With PBEsol, we obtain for Mg$_{2}$CdZn$_{3}$Te$_{6}$ in P3m1, No. 156 a volume of 30.7 Å³ per atom.
With TM, we obtain for La$_{2}$InTe in P4/mmm, No. 123 a volume of 33.7 Å³ per atom.
With PET-OMat-S (machine-learned potential), we obtain for Sr$_{2}$ZnCd$_{3}$Sn$_{2}$Si$_{2}$ in C2, No. 5 a volume of 25.2 Å³ per atom.
Calculations on BaCdPH in P63mc with PET-OMat-S+D3(BJ) (machine-learned potential) yield a volume of 22.7 Å³ per atom.
With GFN1-xTB (tight binding), we obtain for In$_{3}$AlNP$_{3}$ in Cm, No. 8 a volume of 22.4 Å³ per atom.
With optB88-vdW, we obtain for TiNiCo$_{4}$ in F-43m, No. 216 a volume of 11.8 Å³ per atom.
Calculations on γ-GaSe with r2SCAN+D3(BJ) yield a volume of 24.5 Å³ per atom. Experimentally, GaSe (P63/mmc) has a volume of 24.24 Å³/atom (diffraction).
With BEEF-vdW, we obtain for NbCuZn$_{2}$ in Cmmm, No. 65 a volume of 14.9 Å³ per atom.
With GFN1-xTB (tight binding), we obtain for Ga$_{3}$AlPAs$_{3}$ in P3m1, No. 156 ((0001) biaxial strain, ε = +2%) a volume of 23.7 Å³ per atom.
Calculations on W$_{5}$Cu in Cmmm, No. 65 with r²SCAN yield a volume of 15.4 Å³ per atom.
With HSE06+D3(BJ), we obtain for PtPdTe$_{3}$S in P3m1, No. 156 a volume of 21.0 Å³ per atom.
With PET-OMAD-S (machine-learned potential), we obtain for Y$_{2}$C in Cmcm, No. 63 a volume of 22.6 Å³ per atom. When Y2C (R-3m) is measured, the volume is 22.71 Å³/atom (diffraction).
Calculations on Ca$_{2}$Zn$_{4}$S$_{2}$TeSe$_{3}$ in C2, No. 5 with r²SCAN yield a volume of 26.2 Å³ per atom.
With PET-MAD-S 1.6 (machine-learned potential), we obtain for Cu$_{2}$AlBSe$_{4}$ in I-4, No. 82 (+3% strain applied along the [001] axis) a volume of 19.4 Å³ per atom.
With optPBE-vdW, we obtain for AlB2N3 in P3m1 a volume of 7.6 Å³ per atom.
Calculations on Zn3Cd2In2S8 in F222 (-2.4% biaxial strain in the (001) plane) with LDA yield a volume of 21.5 Å³ per atom.